Compound & Space group & Case & Method & Remark & Result & experimental value \\
\hline
W4Ni3 & Fmm2 & - & r2SCAN & - & DOS within ~0.4 eV of E_F 0.768 states/eV per atom & - \\
RuAl & R3̄m, no. 166 & neutral ruthenium vacancy defect (Vac_Ru), under +1% of biaxial strain in the (111) plane, 32-atom cell & PBE & - & DOS within ~0.4 eV of E_F 0.732 states/eV per atom & - \\
TaZrS₄ & P2/m, no. 10 & - & r2SCAN & - & DOS within ~0.4 eV of E_F 0.364 states/eV per atom & - \\
SnGe₃ & Fmm2, no. 42 & - & PW91 & - & DOS within ~0.4 eV of E_F 0.098 states/eV per atom & - \\
Nb₃WS₅Te₃ & Cm, no. 8 & - & LDA & doubtful & DOS within ~0.4 eV of E_F 0.580 states/eV per atom & - \\
HfZrTiN₃ & P3m1, no. 156 & niobium-on-titanium substitution (Nb_Ti), 1 in 4 & PBEsol & - & DOS within ~0.4 eV of E_F 0.333 states/eV per atom & - \\
HfTaN₂ & P6̄m2, no. 187 & selenium-on-nitrogen substitution (Se_N), 1 in 18 & r2SCAN & - & DOS within ~0.4 eV of E_F 0.325 states/eV per atom & - \\
Au & - & - & r2SCAN & - & DOS within ~0.4 eV of E_F 0.296 states/eV per atom; Hill-averaged shear modulus G_H 25.15 GPa; Young's modulus E in the Hill approximation 71.57 GPa; elastic constant C11 173.8 GPa; elastic constant C12 145.4 GPa; elastic constant C44 36.86 GPa & shear modulus = 27 GPa (approximate value), Young's modulus = 77 GPa (298 K, commercially pure), C11 = 186 GPa (fcc), C12 = 157 GPa (fcc, single crystal, 298 K), C44 = 42.3 GPa \\
Sr₃Zn₆As₂PSb₃ & P31m, no. 157 & - & PBEsol & - & DOS within ~0.4 eV of E_F 0.065 states/eV per atom; ΔH_mix relative to SrZn₂AsSb (P3m1) and SrZn₂PSb (P3m1) -0.441 meV atom⁻¹ & - \\
NbMoS₂Se₂ & P3m1, no. 156 & neutral niobium vacancy defect (Vac_Nb), 24-atom cell & PBE+D3(BJ) & - & DOS within ~0.4 eV of E_F 0.260 states/eV per atom & - \\
CSi2 & P3m1 & neutral O interstitial, 24-atom cell & PBE & doubtful: the cells may differ in a second way, such as a distortion that only some of them made, so their differences needn't come from the stated change & DOS within ~0.4 eV of E_F 0.157 states/eV per atom & - \\
α-BiFeO₃ & - & - & PBE & not the ground state; doubtful & DOS within ~0.4 eV of E_F 0.489 states/eV per atom; electron spin polarization in an energy window around E_F -38.88 % & - \\
TaN & P6₃/mmc, no. 194 & - & LDA & - & DOS within ~0.4 eV of E_F 0.160 states/eV per atom & - \\
Pt₈GeSi₃ & C2/m, no. 12 & neutral antisite germanium on the silicon sublattice (Ge_Si) (site 2 of 2), 24-atom cell & PBEsol & - & DOS within ~0.4 eV of E_F 0.260 states/eV per atom & - \\
Al₃In & I4/mmm, no. 139 & lead-on-aluminum substitution (Pb_Al) (site 2 of 2), 1 in 24 & rev-vdW-DF2 & - & DOS within ~0.4 eV of E_F 0.464 states/eV per atom & - \\
Zr₂CS MAX phase & P6₃/mmc, no. 194 & neutral antisite carbon on the sulfur sublattice (C_S), 32-atom cell & r2SCAN & - & DOS within ~0.4 eV of E_F 0.243 states/eV per atom & - \\